formula; space group; case; theory; remark; result; experimental value
Bi2S3; R-3m; sheet, 1 layer; PET-OMAD-S+D3(BJ) (machine-learned potential); -; cleavage energy Ecl 0.6 J/m^2; -
ordered Ge1.5Si1.5N4; Pm; C substituting for N (C_N) (site 7 of 8), 1-in-16 replacement; PBE+D3; -; "total spin moment ms of the cell 1 μ_B; largest single-site spin moment (m_max) 0.237 μ_B"; -
InGaSe2; R3m; sheet, 2 layers; r2SCAN; doubtful; E_vac − E_VBM 6.0 eV; -
MoTeSe; C2/m; freestanding sheet, thickness 1 layer; GLLB-SC; -; average electron effective mass 0.51 mₑ; -
Fe5Co; Cmmm; (010) surface, 4.0 Å film; MEAM (force field); -; E_surf 2.3 J/m^2; -
proustite Ag3AsS3; -; neutral S-site vacancy (V_S), 28-atom simulation cell, with respect to the elemental phases; PBEsol; -; defect formation energy 1.4 eV; -
CsCl-type CoSi(110); Pm-3m; 5.8 Å thick layer; PBE; -; WF 5.0 eV; CoSi (P213): work function 4.87 eV (polycrystal)
PdNi5Al6(001); C2/m; 18.4 Å thick layer; PBEsol; -; calculated E_gap 0.0 eV; -
PbSi2; P-6m2; -; PBE; -; V/N 27 Å³ per atom; -
Nb3CN2; P-6m2; neutral Nb-site vacancy (V_Nb) (next to 3 C and 3 N), supercell of 24 atoms; r2SCAN; -; "avg. 1NN radial relaxation around the defect (+ outward, − inward) 0.116 Å; displacement d_max of the most displaced host atom 0.138 Å"; -
ordered InSe0.5S0.5; Cm; freestanding sheet, thickness 1 layer; optB88-vdW; -; CBM depth below vacuum 4.6 eV; -
Si2GeP3; -; freestanding sheet; PBEsol; doubtful: it includes the strain energy of another functional's geometry; enthalpy of formation -0.1 eV atom⁻¹; -
BaScO2I(100); Cmcm; 6.0 Å thick layer; revPBE; -; calculated direct gap Eg,dir 2.706 eV; -
β-Sn3N4(0001); P63/m; 6.9 Å thick layer; PBE+D3; -; calculated E_gap 0.3 eV; bulk Sn3N4 (γ, spinel, Fd-3m): band gap 1.6 eV (direct, approximate)
ordered In0.5Ga0.5P; R3m; Cd substituting for In (Cd_In) (site 2 of 2), -1% biaxial strain in the (0001) plane (cubic {111}), 1 in 8 substituted; LDA; doubtful; "total spin moment ms of the cell 0.324 μ_B; largest single-site spin moment (m_max) 0.069 μ_B"; -
ordered Sb2S0.5Se1.5Te; Cm; -; r2SCAN+rVV10; -; V/N 29 Å³ per atom; -
wurtzite ZnO(10-10); -; 11.4 Å thick layer; HSE06@PBE; -; calculated E_gap 2.5 eV; bulk ZnO (P63mc): band gap 3.3 eV (298 K)
TaMoS4; P-6m2; Nb substituting for Ta, 1 in 4; LDA; doubtful; near-Fermi-level density of states (DOS, window half-width ≈ 0.4 eV) 0.343 states/eV per atom; -
GeSb2STe3; R3m; -; PBE; doubtful: it includes the strain energy of another functional's geometry; enthalpy of formation -0.1 eV atom⁻¹; -
NaNbO3; -; slab cut parallel to the (10-11) plane, around 9 angstroms thick, outermost oxygen swapped out for selenium; PBE; -; calculated E_gap 2.5 eV; -
layered LiCoO2; -; neutral O-site vacancy (V_O), 28-atom simulation cell, with respect to the elemental phases; PBEsol; -; defect formation energy 3.4 eV; -
ScAlO3; C2/m; -; AM05; -; V/N 11 Å³ per atom; ScAlO3 (Pnma): volume 9.30 Å³/atom (283 K, diffraction)
orthorhombic ZnGeN2; Pna21; -; revPBE+D3(BJ); doubtful: it includes the strain energy of another functional's geometry; enthalpy of formation -0.3 eV atom⁻¹; -
ordered Sc0.5In0.5N; P3m1; -; r2SCAN; -; "length of lattice vector a 3.546 Å; c lattice constant 5.485 Å; calculated density 5.221 g/cm^3; nearest-neighbor distance averaged over all atoms 2.118 Å; min. internuclear distance 2.102 Å"; -